DFT results

Si in P2221 was studied in HSE06, where its calculated widest band gap in the vicinity of the Fermi level equals 1.464 eV and its calculated E$_{LUMO}$ − E$_{HOMO}$ equals 1.464 eV. In experiments on Si (cubic, Fd-3m), the band gap is 1.11 eV.
A zirconium atom occupying a vanadium lattice site (site 1 of 2) in SrNb$_2$V$_2$O$_{11}$ in Cm (1 out of 4) was studied in DD-PBE0 (remark: doubtful), where its calculated widest band gap in the vicinity of the Fermi level equals 2.338 eV. As measured, undoped SrNb2V2O11 (Cm) has a band gap of 2.01 eV (powder, UV-vis diffuse reflectance).
A neutral tellurium monovacancy (site 4 of 8) in ordered Hg$_{0.625}$Zn$_{0.375}$Te in P1 (32 atoms/cell) was studied in GAM, where its calculated widest band gap in the vicinity of the Fermi level equals 0.483 eV and its calculated E$_{LUMO}$ − E$_{HOMO}$ equals 0.483 eV.
Neutral selenium on the nickel site (next to 2 S and 4 Se) in a sheet of ordered NiSe$_{1.5}$S$_{0.5}$ (36 atoms/cell) was studied in HISS, where its calculated widest band gap in the vicinity of the Fermi level equals 0.685 eV and its calculated E$_{LUMO}$ − E$_{HOMO}$ equals 0.685 eV.
Within TPSSh, PrZnSbO in P4/nmm is found to have a calculated widest band gap in the vicinity of the Fermi level of 0.651 eV, a calculated E$_{LUMO}$ − E$_{HOMO}$ of 0.651 eV and a largest local spin magnetic moment μ$_{spin}$ of 1.883 μ_B.
Within r²SCAN+rVV10, Se substituting for Be in wurtzite BeO in P63mc (1 in 36) (remark: doubtful: the cell isn't fully relaxed) is found to have a calculated widest band gap in the vicinity of the Fermi level of 2.364 eV and a calculated E$_{LUMO}$ − E$_{HOMO}$ of 2.226 eV. In experiments on undoped BeO (wurtzite, P63mc), the band gap is 10.59 eV.
A neutral nitrogen monovacancy in BaLaNO in Pmc2$_1$ (32 atoms/cell) was studied in r²SCAN+D4, where its calculated widest band gap in the vicinity of the Fermi level equals 0.720 eV and its calculated E$_{LUMO}$ − E$_{HOMO}$ equals 0.209 eV.
Within DD-r²SCANH, InGa$_2$As$_3$ in Pmm2 is found to have a calculated widest band gap in the vicinity of the Fermi level of 0.839 eV and a calculated E$_{LUMO}$ − E$_{HOMO}$ of 0.839 eV.
A gallium atom occupying a lead lattice site (site 2 of 2) in Pb$_3$O$_4$ in Pbam (1 out of 12) was studied in mTASK, where its calculated widest band gap in the vicinity of the Fermi level equals 1.714 eV and its calculated E$_{LUMO}$ − E$_{HOMO}$ equals 0.000 eV. Experimentally, undoped Pb3O4 (red lead, P42/mbc) has a band gap of 2.14 eV.
Within r²SCAN, a neutral chlorine monovacancy in Cs$_2$HfF$_4$Cl$_2$ in C2/m (36 atoms/cell) is found to have a calculated widest band gap in the vicinity of the Fermi level of 4.191 eV and a calculated E$_{LUMO}$ − E$_{HOMO}$ of 1.527 eV.
A copper atom occupying a cadmium lattice site in CdGe$_2$O$_5$ in P$\bar{1}$ (1 out of 4) was studied in PBEsol, where its calculated widest band gap in the vicinity of the Fermi level equals 0.687 eV and its calculated E$_{LUMO}$ − E$_{HOMO}$ equals 0.687 eV.
As substituting for S in HgZnC4N4S4 in P1 (1 in 8) was studied in r²SCAN, where its calculated widest band gap in the vicinity of the Fermi level equals 1.272 eV and its calculated E$_{LUMO}$ − E$_{HOMO}$ equals 1.272 eV.
Within HSE06, a neutral native calcium interstitial in Ca$_5$P$_3$H in P6$_3$/mcm (36 atoms/cell) (remark: doubtful: a hybrid seldom loses a moment, so this one has probably kept a false state from its start) is found to have a calculated widest band gap in the vicinity of the Fermi level of 0.748 eV, a calculated E$_{LUMO}$ − E$_{HOMO}$ of 0.000 eV, a net spin magnetisation per cell of 0.000 μ_B and a largest local spin magnetic moment μ$_{spin}$ of 0.065 μ_B.
Within HSE06, neutral magnesium on the molybdenum site in MgMoF$_5$ in C2/c (28 atoms/cell) (remark: not the ground state; doubtful) is found to have a calculated widest band gap in the vicinity of the Fermi level of 2.711 eV.
Within HSE06, a palladium atom occupying a vanadium lattice site in zircon LuVO$_4$ (1 out of 6) (remark: doubtful) is found to have a calculated widest band gap in the vicinity of the Fermi level of 1.988 eV. Measurements on undoped LuVO4 (I41/amd) find a band gap of 3.8 eV (single crystal).
Within HISS, a chlorine atom occupying a bromine lattice site (site 2 of 6) in RbAg$_3$Br$_6$ in P1 (16.7% Cl-doped) (remark: doubtful: the cells may differ in a second way, such as a distortion that only some of them made, so their differences needn't come from the stated change) is found to have a calculated widest band gap in the vicinity of the Fermi level of 2.917 eV and a calculated E$_{LUMO}$ − E$_{HOMO}$ of 0.948 eV.
LiNbOsSn in F-43m was studied in r²SCAN+SOC, where its calculated widest band gap in the vicinity of the Fermi level equals 0.485 eV and its calculated E$_{LUMO}$ − E$_{HOMO}$ equals 0.485 eV.
Within DD-RSH-CAM, a gadolinium atom occupying a vanadium lattice site (9-fold site) in β-V$_2$O$_5$ (1 out of 8) is found to have a calculated widest band gap in the vicinity of the Fermi level of 3.359 eV, a calculated E$_{LUMO}$ − E$_{HOMO}$ of 3.359 eV, a net spin magnetisation per cell of 7 μ_B and a largest local spin magnetic moment μ$_{spin}$ of 6.983 μ_B. In experiments on V2O5 (phase not stated), the optical gap is 2.2 eV (undoped).
Ba$_2$LaNbO$_6$ in C2/m was studied in revPBE0, where its calculated widest band gap in the vicinity of the Fermi level equals 5.370 eV and its calculated E$_{LUMO}$ − E$_{HOMO}$ equals 5.370 eV.
A tin atom occupying a bismuth lattice site in beta-CsBiS$_2$ (1 out of 8) was studied in HSE06, where its calculated widest band gap in the vicinity of the Fermi level equals 1.361 eV and its calculated E$_{LUMO}$ − E$_{HOMO}$ equals 0.000 eV. As measured, undoped CsBiS2 (β, CsSbS2 type, P21/c) has a band gap of 1.43 eV.
In$_7$P$_4$As$_3$ in P1 was studied in HSE06, where its calculated widest band gap in the vicinity of the Fermi level equals 0.910 eV and its calculated E$_{LUMO}$ − E$_{HOMO}$ equals 0.910 eV.
Se substituting for Sb (site 1 of 4) in Al6NAsSb4 in C2 (1 in 16) was studied in HSE06, where its calculated widest band gap in the vicinity of the Fermi level equals 0.337 eV and its calculated E$_{LUMO}$ − E$_{HOMO}$ equals 0.000 eV.
A titanium atom occupying a lanthanum lattice site in LaCN$_2$F in Cmcm (1 out of 6) was studied in HISS, where its calculated widest band gap in the vicinity of the Fermi level equals 3.900 eV, its calculated E$_{LUMO}$ − E$_{HOMO}$ equals 3.900 eV, its net spin magnetisation per cell equals 1 μ_B and its largest local spin magnetic moment μ$_{spin}$ equals 0.840 μ_B.
Within MN12-SX, a neutral native beryllium interstitial in BeZnSe$_2$ in P$\bar{4}$m2 (32 atoms/cell) is found to have a calculated widest band gap in the vicinity of the Fermi level of 1.552 eV and a calculated E$_{LUMO}$ − E$_{HOMO}$ of 1.179 eV.